Calculated properties

* wurtzite indium(III) antimonide [P6₃mc, No. 186]: PET-OMAD-S+D3(BJ) (machine-learned potential) cell volume per atom 33.3 Å³ per atom; vs observed: InSb (F-43m): volume 34.12 Å³/atom (diffraction)
* As1 Si1 W1 [P4/nmm, No. 129]: PET-OMAD-S (machine-learned potential) K_0 178 GPa